First-principles data

crystal, space group, system, method, remark, result, experimental value
Cu2Rh3Lu3Mg, "Amm2, No. 38", "biaxially strained by +1.6% in the (001) plane, cell otherwise fixed", r2SCAN meta-GGA, -, "near-Fermi-level density of states (DOS, window half-width ≈ 0.2 eV) 0.407 states/eV per atom; strain energy per atom 6.156 meV per atom; average in-plane normal stress (+ tensile, − compressive) 3.769 GPa", -
Ga2CoTa, "Cmcm, No. 63", -, DFT-LDA, -, "near-Fermi-level density of states (DOS, window half-width ≈ 0.2 eV) 0.510 states/eV per atom", -
Co3Ru4Mo, "Cmm2, No. 35", -, PET-OMat-S (machine-learned potential), -, volume 12.8 Å3/atom, -
Ti2KF7, "Cmmm, No. 65", -, GGA-PBEsol, -, polycrystalline longitudinal sound velocity 6.522 km/s; aggregate shear-wave velocity VS 3.473 km/s; Debye temperature derived from elastic moduli 491.9 K, -
NaLiRu2S6, C2, -, r2SCAN meta-GGA, -, computed Eg^dir 0.663 eV, -
TaCrSr2O6, "P4/mcc, No. 124", -, r2SCAN meta-GGA, not the ground state, total magnetic moment per atom 0.30 μ_B/atom, -
AgVHf, "P4/nmm, No. 129", -, GGA-PBEsol, without LO-TO splitting, ω_max(Γ) 285 cm⁻¹, -
NaHg, Pm-3m, at 4 GPa, r2SCAN meta-GGA, -, volume 21.6 Å3/atom, NaHg (Cmcm) at ambient pressure: volume = 25.26 Å³/atom (diffraction)
VMn2Si, P4/mmm, +1.5% biaxial strain in the (001) plane, r2SCAN meta-GGA, doubtful, total magnetic moment per atom 0.79 μ_B/atom, -
AlCo2Nb, "P4/mmm, No. 123", -, PET-OMat-S (machine-learned potential), -, Hill shear modulus 83.58 GPa; Hill Young's modulus EH 218.0 GPa; elastic constant C11 283.5 GPa; elastic constant C12 130.0 GPa; elastic constant C13 142.5 GPa; elastic constant C33 271.0 GPa, -
Cd2SrP2, "P-3m1, No. 164", -, GGA-PBEsol, -, ρ_calc 5.354 g/cm^3; average nearest-neighbour interatomic distance 2.713 Å; unit-cell parameter a 4.317 Å; unit-cell edge length c 7.196 Å; average Sr-site bond length (6 nearest neighbors) 3.084 Å, "a = 4.338 Å (powder, Guinier X-ray diffraction)"
Sn2CdAs2, "R-3m, No. 166", -, revTPSS, -, computed band-gap energy 0.00 eV, -